Calculated properties

Al5As3Se3 (Pmm2), at 2 GPa by DFT-r2SCAN -> volume 23.2 Å³ per atom
Ti₃Si₅Ge (C2), -2.25% strain along [100], no Poisson relaxation by DFT-r2SCAN -> density of states within about 0.2 eV of the Fermi level 0.384 states/eV per atom, energy relative to the unstrained cell 7.582 meV/atom, uniaxial stress, positive in tension -7.803 GPa
anatase (titanium dioxide) by DFT-PBEsol -> volume 11.3 Å³ per atom; vs lab value: volume = 11.37 Å³/atom (298 K, diffraction)
CaIrO₃ (calcium iridate) (P6₃22) by DFT-r2SCAN -> density of states within about 0.2 eV of the Fermi level 0.546 states/eV per atom
IrRhNi2Al4 (R-3m) by DFT-PBEsol (remark: without LO-TO splitting) -> highest zone-center phonon 342 cm⁻¹
Ir₄Ag₃ (I4/mmm) by SevenNet-l3i5 (machine-learned potential) -> volume 16.0 Å³ per atom
Zr2TaNbGe2 (Immm) by BEEF-vdW (remark: doubtful: the average over energy may be far from the value at the Fermi level itself, and can even change the other way) -> density of states within about 0.2 eV of the Fermi level 0.488 states/eV per atom
COS (R3m) by r2SCAN+D3(BJ) -> elastic constant C33 31.09 GPa, elastic constant C44 2.46 GPa, Poisson's ratio (Hill average) 0.258